Simulation summary

LAK run on PdTe2 (palladium ditelluride) [#164] finished: mean atomic volume = 27.6 Å³ per atom; vs experiment: volume 23.90 Å³/atom (113 K, diffraction)
r²SCAN0 run on CsCl-type CsBr [Pm-3m] finished: mean atomic volume = 40.0 Å³ per atom
HSE06+D3 run on Sr2Si5N8 [Pmn21] finished: mean atomic volume = 11.8 Å³ per atom
revPBE+D3 run on FeGa3 (iron trigallide) [#136] finished: mean atomic volume = 15.4 Å³ per atom; vs experiment: volume 16.07 Å³/atom (diffraction)
rVV10 run on AuIn2 [Fm-3m] finished: mean atomic volume = 25.8 Å³ per atom; vs experiment: volume 22.91 Å³/atom (diffraction)
LDA run on wurtzite copper hydride finished: mean atomic volume = 7.4 Å³ per atom; vs experiment: volume 8.36 Å³/atom (diffraction)
r2SCAN run on SbF3 [Ama2] finished: mean atomic volume = 16.4 Å³ per atom; vs experiment: volume 16.76 Å³/atom (diffraction)
r2SCAN run on MnP-type iridium monosilicide finished: mean atomic volume = 14.1 Å³ per atom; vs experiment: volume 13.99 Å³/atom (diffraction)